## HfTa2C3 (C2/m, #12)
LDA results
remark: doubtful: it includes the strain energy of another functional's geometry
formation enthalpy: -0.81 eV per atom

## NaReO4 (I41/amd, #141)
MACE-MPA-0 (machine-learned potential) results
formation enthalpy: -1.95 eV per atom
lab value: NaReO4 (I41/a): formation enthalpy -1057 kJ/mol (evaluated thermochemical data)